In experiments on K2WO4 (C2/m), the highest zone-centre phonon is 927 cm⁻¹ (powder, Raman spectroscopy).
Task: estimate the r2SCAN result for tetragonal potassium wolframate [No. 121] (remark: without LO-TO splitting).
Answer: highest zone-center phonon 937 cm-1

Task: estimate the WC result for cubic Mn2CoSn [No. 216].
Answer: calculated band gap 0.00 eV

Q: What does TM give for TiFe3CoAu [R3m] (remark: doubtful)?
A: The magnetic moment is 1.23 μB/atom.

Task: estimate the HSE06 result for Ni3Sn-type MoRh3 (remark: without LO-TO splitting).
Answer: highest zone-center phonon 238 cm-1

Q: What does WC give for orthorhombic La2InSi [No. 38] (remark: doubtful: it includes the strain energy of another functional's geometry)?
A: The formation energy is -0.58 eV/atom.

Q: What does MS-PBEl give for trigonal CsMgSbBr6 [No. 149] (remark: doubtful)?
A: The electron effective mass is 1.51 m_e.

Q: What does PET-OMat-S (machine-learned potential) give for tetragonal CaCoMnGe2 [No. 119] (+1.5% (001) biaxial strain, out-of-plane dimension fixed)?
A: The energy relative to the unstrained cell is 4.249 meV/atom and the mean in-plane stress, positive in tension is 2.561 GPa.

Task: estimate the PBEsol result for hexagonal TiRhPt [No. 194].
Answer: resistivity at 300 K 43.1 μΩ cm

Q: What does LDA give for layered LiRhO2?
A: The calculated smallest direct gap is 1.307 eV.

Q: What does PET-MAD-S 1.6 (machine-learned potential) give for rhombohedral CdHg6S7 [No. 160]?
A: The shear modulus (Hill average) is 11.74 GPa, the Young's modulus (Hill average) is 32.87 GPa, the elastic constant C11 is 75.91 GPa, the elastic constant C12 is 47.17 GPa, the elastic constant C13 is 41.85 GPa and the elastic constant C33 is 80.07 GPa.

Q: What does PBEsol give for orthorhombic Sr2AgMg [No. 38]?
A: The formation energy is -0.14 eV/atom.

Q: What does WC give for monoclinic ScMo5 [No. 12] ((001)-plane biaxial strain: -0.75%)?
A: The density of states within about 0.2 eV of the Fermi level is 0.690 states/eV per atom, the energy relative to the unstrained cell is 2.420 meV/atom and the mean in-plane stress, positive in tension is -3.185 GPa.

Task: estimate the PBEsol result for Ta3NbCo4Ge4 [P-43m] (+1% uniaxial strain along [110]).
Answer: volume 15.0 Å³/atom

Q: What does MACE-MPA-0 (machine-learned potential) give for orthorhombic Cs2TaNbO6 [No. 44]?
A: The volume is 20.2 Å³/atom.

Task: estimate the PBEsol result for AlLaCu [P4/nmm].
Answer: resistivity times mean free path, ρλ (in the basal plane) 10.65 10⁻¹⁶ Ω m², resistivity times mean free path, ρλ (along c) 25.82 10⁻¹⁶ Ω m² and Poisson's ratio (Hill average) 0.356

Q: What does PBEsol give for tetragonal V5TaIr2 [No. 115]?
A: The volume is 13.9 Å³/atom.